## Li1 Mg1 Pt1 Sn1 [F-43m, cubic]
DFT (PBE) results
average volume per atom: 17.3 A^3/atom
experimental value: volume 16.36 Å³/atom (diffraction)

## Co2 Fe2 Pd1 [I4mm, tetragonal], (100)-plane biaxial strain: +0.75%
PET-OMat-S (machine-learned potential) results
average volume per atom: 12.4 A^3/atom

## Al1 B5 N3 Sb3 [Pm, monoclinic]
DFT (PBE) results
average volume per atom: 15.3 A^3/atom

## 4H-silicon carbide [P6_3mc, hexagonal]
PBE+D4 results
average volume per atom: 10.3 A^3/atom
experimental value: SiC (24-layer polytype, R3m): volume 10.37 Å³/atom (diffraction)

## Ga4TeSe3 [P3m1]
PBE+D3(BJ) results
average volume per atom: 25.9 A^3/atom

## Ag1 Cu1 In1 Pd1 [F-43m, cubic]
DFT (PBEsol) results
average volume per atom: 15.7 A^3/atom

## P1 Sb1 Si1 Zn1 [I2_12_12_1, orthorhombic]
DFT (PBEsol) results
average volume per atom: 22.6 A^3/atom

## SrPb2Si2 [P-3m1]
PW91 results
average volume per atom: 29.7 A^3/atom

## Hf1 Mo1 N2 [P-3m1, trigonal]
r2SCAN meta-GGA results
average volume per atom: 10.9 A^3/atom

## Fe3 Li4 Ni1 O8 [R-3m, rhombohedral]
r2SCAN meta-GGA results
remark: doubtful
average volume per atom: 8.9 A^3/atom

## body-centered cubic metallic lead
r2SCAN meta-GGA results
average volume per atom: 30.8 A^3/atom
experimental value: Pb (Fm-3m): volume 30.33 Å³/atom (diffraction)

## H3 Na1 O1 Ta1 [P-1, triclinic]
WC results
average volume per atom: 11.0 A^3/atom

## Cu2 Mg1 [Fd-3m, cubic], under 10 GPa pressure
SevenNet-l3i5 (machine-learned potential) results
average volume per atom: 13.2 A^3/atom
experimental value: Cu2 Mg1 (Fd-3m) at ambient pressure: volume 14.42 Å³/atom (diffraction)

## Al1 As1 In3 N3 [Pm, monoclinic]
DFT (PBE) results
average volume per atom: 17.4 A^3/atom

## Ag1 Co2 Ni2 [R-3m, rhombohedral]
EAM (force field) results
average volume per atom: 12.4 A^3/atom

## In2GaP2As [Imm2]
DFT-LDA results
average volume per atom: 23.8 A^3/atom

## rock-salt scandium mononitride [Fm-3m, cubic], -2.4% axial strain in the [110] direction
PET-OMat-S (machine-learned potential) results
average volume per atom: 11.4 A^3/atom
experimental value: unstrained ScN (Fm-3m): volume 11.46 Å³/atom (diffraction)

## Bi1 O6 Pb2 V1 [P4/mmm, tetragonal], under 2 GPa pressure
DFT (PBEsol) results
remark: not the ground state
average volume per atom: 13.8 A^3/atom
experimental value: Bi1 O6 Pb2 V1 (Pc) at ambient pressure: volume 16.36 Å³/atom (diffraction)

## Ga3AlSb2As2 [Cm]
r2SCAN+D3(BJ) results
average volume per atom: 25.4 A^3/atom

## Al3 O6 Ti1 [R3, rhombohedral]
MACE-MPA-0 (machine-learned potential) results
average volume per atom: 9.2 A^3/atom

## Al2 Ca1 Hf1 O6 [P4/mmm, tetragonal], under 6 GPa pressure
PET-OMAD-S (machine-learned potential) results
average volume per atom: 9.4 A^3/atom

## L11 PtCu, (0001)-plane biaxial strain: +1%
DFT (PBE) results
average volume per atom: 14.3 A^3/atom

## Cd1 Cu1 O3 Sc1 [P3m1, trigonal], under 8 GPa pressure
MACE-MPA-0 (machine-learned potential) results
average volume per atom: 11.6 A^3/atom

## B1 Ga1 N1 Sb1 [P3m1, trigonal]
DFT (PBEsol) results
average volume per atom: 15.0 A^3/atom

## Ge1 Ni2 Pt2 Si3 [Pm, monoclinic], +1% axial strain in the [100] direction
PET-OMat-S (machine-learned potential) results
average volume per atom: 14.1 A^3/atom

## Ga1 In2 P3 [Imm2, orthorhombic]
SevenNet-0 (machine-learned potential) results
average volume per atom: 24.4 A^3/atom

## As3 Bi1 Sn6 [R-3m, rhombohedral]
r2SCAN+D3(BJ) results
average volume per atom: 31.7 A^3/atom

## ScAl3N4 [Pm-3m]
DFT (PBE) results
average volume per atom: 9.4 A^3/atom

## K2 Nb1 O6 Ta1 [P4/mmm, tetragonal], under 10 GPa pressure
DFT (PBE) results
average volume per atom: 12.4 A^3/atom

## nickel disilicide [Fm-3m, cubic]
DFT (PBEsol) results
average volume per atom: 13.1 A^3/atom
experimental value: volume 13.17 Å³/atom (diffraction)

## ordered Cd0.5Hg0.5Se [P-4m2, tetragonal]
SevenNet-0 (machine-learned potential) results
average volume per atom: 30.5 A^3/atom

## chromium(III) telluride [R-3, rhombohedral]
DFT (PBE) results
average volume per atom: 25.3 A^3/atom
experimental value: Cr2Te3 (P-31c): volume 24.27 Å³/atom (diffraction)